Calculated properties

Compound	Space group	Case	experiment	Functional	Remark	Result
bixbyite yttria	-	-	-	r2SCAN+U ΔSCF, scaled to measurement	-	estimated energy of the first Ce³⁺ 4f–5d absorption band 2.46 eV
Sc₂Hf₄ZrNbN₈	P4/mmm, #123	-	-	r2SCAN	-	density 9.98 g cm⁻³; atomization energy per atom 7.16 eV per atom; DOS at EF 0.313 per eV per atom
Ni₆B₅	C2/c, #15	-	-	r2SCAN	-	modulus of elasticity in shear 105 GPa; Young modulus 279 GPa
InHf₂SbS₆	P-31m, #162	(0001) slab	-	r2SCAN	-	E_vac − E_VBM 5.11 eV
RuPtSn₂	P-3m1, #164	-	-	r2SCAN	-	formation energy -0.29 eV per atom
KCa₁₅Sb₈	P4mm, #99	-	-	HSE06	-	theoretical energy gap 0.00 eV
HfTi₂O₆	Fddd, #70	-	-	r2SCAN	-	V/N 12.3 Å^3/atom
Rb₃Ca₂Cl₇	I4/mmm, #139	-	-	r2SCAN+rVV10	-	bulk modulus B 24 GPa
K₂CdH₄	Pnma, #62	-	-	r2SCAN	-	EST(h⁺) 1.27 eV; hole polaron level depth (ε_pol − E_VBM) 3.82 eV
Al₇Si₁₆BC₁₆N₈	P3m1, #156	-	-	HSE06	-	formation energy -0.62 eV per atom
BaWS4	Pnna	-	-	r2SCAN	-	magnetization M 0.00 μB per atom
MgMn₂Cr₂Te₅	P6₃/mmc, #194	-	-	r2SCAN	-	density 5.98 g cm⁻³; formation energy ΔEcp relative to the most competing phases 93 meV/atom; atomization energy per atom 3.17 eV per atom; DOS at EF 0.37 per eV per atom
Ce₂HfO₅	C2/c, #15	-	-	r2SCAN	the magnetic order is undecided	largest site-resolved magnetic moment 0.89 μB; magnetisation μ0M 0.20 T; min(E_non-FM) − EFM 0.0 meV per magnetic atom
LiMnO2	I41/a	-	LiMnO2 (Pmmn): volume 9.23 Å³/atom (diffraction)	r2SCAN+U	-	V/N 9.2 Å^3/atom
disilicon dinitride oxide	Ima2, #46	-	-	r2SCAN	-	bulk modulus B 159 GPa
Ag₁₅CuGa₈B₈O₃₂	C2, #5	-	-	r2SCANh	-	V/N 11.1 Å^3/atom